alpha-rubidium azide (space group #140), Ca substitutional on Rb (CaRb), 1 of 8 replaced / AK13 / calculated largest eigenvalue gap in the neighborhood of the Fermi level: 4.868 eV / calculated E_gap (HOMO-LUMO): 0.000 eV
Cd₄Te₅Zn (space group #82) / DSH / calculated largest eigenvalue gap in the neighborhood of the Fermi level: 1.945 eV / calculated E_gap (HOMO-LUMO): 1.945 eV [experiment: Cd0.8Zn0.2Te (alloy, F-43m): optical gap = 1.57 eV (300 K, transmission cut-on energy, optical transmission)]
Bi₆Ca₄O₁₃ (space group #6), Ba substitutional on Ca (BaCa), 1 of 8 replaced / GW (G0W0 from r²SCAN) / calculated largest eigenvalue gap in the neighborhood of the Fermi level: 3.224 eV / calculated E_gap (HOMO-LUMO): 3.224 eV [experiment: undoped Bi6Ca4O13 (Amm2): band gap = 2.82 eV (powder, diffuse reflectance)]
FeO₈RbS₂ (space group #147), neutral O vacancy (VO) (2-fold site), cell size N_atoms = 36 / HSE06 (remark: not the ground state) / calculated largest eigenvalue gap in the neighborhood of the Fermi level: 2.683 eV / calculated E_gap (HOMO-LUMO): 2.683 eV / total spin moment ms of the cell: 15 μB / maximum local spin moment: 4.202 μB